First-principles data

r2SCAN meta-GGA predicts that Rh2FeSn [Fm-3m] has a ρ_calc of 10.52 g/cm^3, a signed distance to the hull of all other phases (positive above) of 53 meV per atom, a cohesive energy of the solid of 5.03 eV/atom and a DOS(EF) of 0.52 per eV per atom.

r²SCAN+rVV10 gives O₆Si₂V [No. 2] a mean atomic volume of 12.1 Å3/atom.

DFT (PBE) predicts that B₂VW [No. 38] has a shear modulus G of 217.1 GPa and an elastic modulus (E) of 528 GPa.

G0W0@r²SCAN gives ordered ZrI₀.₅Br₁.₅ [No. 187] (start: r²SCAN) a minimum direct G0W0 band gap (r2SCAN starting point) of 1.59 eV and a lowest direct bandgap relative to the fundamental bandgap (one-shot GW from r2SCAN) of 0.74 eV.

r2SCAN meta-GGA gives Ir₅Zn₆ [No. 166] a magnetization M of 0.00 Bohr magnetons per atom.

r²SCAN+U gives LiAlVF6 [P-31c] a formation enthalpy of -3.46 eV/atom.

the Bethe-Salpeter equation (on r²SCAN's bands, from HSE06's gap) predicts that AlBO₈Rb₂Ti₂ [No. 143] (gap: HSE06) has a first bright exciton energy (based on the HSE06 gap) of 4.17 eV.

r²SCANh predicts that wurtzite magnesium telluride [No. 186] has a calculated smallest direct band-gap energy Eg,dir of 3.65 eV, a calculated band gap with SOC of 3.39 eV, a ρ_calc of 3.75 g/cm^3 and a signed distance to the hull of all other phases (positive above) of -542 meV per atom. In experiments on it, the band gap is 3.49 eV (β, wurtzite, direct) and the density is 3.86 g/cm³ (hexagonal).

r2SCAN meta-GGA predicts that Ba₂F₆KRb [No. 11] has a mean atomic volume of 20.4 Å3/atom.

DFT (PBE) predicts that CuInS₂ (copper indium sulfide) [No. 33] has a ρ_calc of 4.61 g/cm^3, a signed distance to the hull of all other phases (positive above) of 6 meV per atom, a cohesive energy of the solid of 3.48 eV/atom and a DOS(EF) of 0.003 per eV per atom. As measured, CuInS2 (roquesite, I-42d) has a density of 4.74 g/cm³ (X-ray density).

HSEsol gives CsTl4F5 [I4] a formation enthalpy of -1.85 eV/atom.

diffusion Monte Carlo on cohesion (with LDA's fixed nodes) predicts that As₂Be [No. 15] has a cohesive energy E_coh from diffusion quantum Monte Carlo of 3.30 eV/atom.

r²SCAN+rVV10 gives HfMo₃Re₃ [No. 187] a calculated E_gap of 0.00 eV.

r²SCAN+rVV10 predicts that LiCaCo(OH)6 [P1] has a formation enthalpy of -1.55 eV/atom.

r²SCAN+U predicts that Br₄CrCs₂ [No. 123] has a maximum on-site magnetic moment of 3.54 μB, a μ0M of 0.00 T and an energy by which FM order is favored over the best competing order of -5 meV per magnetic atom.

r2SCAN meta-GGA predicts that Ba₂CoNiO₅ [No. 109] has a ρ_calc of 5.54 g/cm^3, a signed distance to the hull of all other phases (positive above) of 153 meV per atom and a cohesive energy of the solid of 4.97 eV/atom.

GW (G0W0@r²SCAN) gives K2Ag4Se3 [C2/m] (start: r²SCAN) a calculated E_gap of 0.75 eV.

HSE06 hybrid DFT predicts that AsO₆Sb₃ [No. 2] has a calculated E_gap of 4.23 eV.

r2SCAN meta-GGA gives Sc2Fe2Ir4B [P4/mmm] (remark: the magnetic order is undecided) a maximum on-site magnetic moment of 3.08 μB, a μ0M of 0.00 T, a Fermi-level spin polarization magnitude of 0.0 % and an energy by which FM order is favored over the best competing order of -1 meV per magnetic atom.

DFT (PBE) predicts that B₇H₃O₉ [No. 5] has a mean atomic volume of 27.4 Å3/atom.

DFT (PBE) predicts that CuNiTi₂ [No. 11] has a bulk modulus K of 126 GPa.

the learned potential PET-MAD, at its own relaxed structure and not DFT's predicts that BaAl₂O₄ (barium aluminate) [No. 122] has a V0 (MLIP-relaxed structure) of 14.30 Å3/atom, an E_f (MLIP energies, MLIP-relaxed geometries) of -3.176 eV/atom and a ML-potential decomposition energy (negative if stable, all structures relaxed with the same potential) of 161 meV per atom. Measurements on BaAl2O4 (P63) find a formation enthalpy of -2324 kJ/mol (298 K, Kubaschewski's thermochemical tables). Measurements on BaAl2O4 (P6322) find a volume of 14.88 Å³/atom (diffraction).

HSE06 hybrid DFT predicts that B₂Na₃O₆Sc [No. 2] has a calculated E_gap of 5.49 eV.

DFT (PBE) gives Al₇Ni₇Pt₂ [No. 166] a ρ_calc of 8.09 g/cm^3, a signed distance to the hull of all other phases (positive above) of 69 meV per atom, a cohesive energy of the solid of 4.91 eV/atom and a DOS(EF) of 0.53 per eV per atom.

r²SCAN+U, by a search for non-collinear orders predicts that FeInO₆Zn₃ [No. 160] has a net magnetic moment (non-collinear calculation) of 0.00 μB per formula unit.

r²SCAN+rVV10 gives AlBr₆Cs₂Rb [No. 225] a ρ_calc of 3.92 g/cm^3, a signed distance to the hull of all other phases (positive above) of 48 meV per atom and a cohesive energy of the solid of 3.24 eV/atom.

r²SCAN+rVV10 predicts that N₂TaTl [No. 166] has a ρ_calc of 11.95 g/cm^3, a signed distance to the hull of all other phases (positive above) of 235 meV per atom and a cohesive energy of the solid of 5.68 eV/atom.

r2SCAN meta-GGA predicts that Ba₂Be₃O₅ [No. 150] has a signed distance to the hull of all other phases (positive above) of 15 meV per atom.

DFT (PBE) gives Bi₂OSr₄ [No. 139] a ρ_calc of 5.79 g/cm^3, a signed distance to the hull of all other phases (positive above) of -66 meV per atom and a cohesive energy of the solid of 3.57 eV/atom.

r²SCAN+D4 gives S (sulfur) [No. 152] a magnetization M of 0.00 Bohr magnetons per atom.

r2SCAN meta-GGA gives BeGeTiV₂ [No. 139] a magnetization M of 0.00 Bohr magnetons per atom.

r2SCAN meta-GGA gives AlFe₂Ir₂ [No. 139] a magnetization M of 1.46 Bohr magnetons per atom.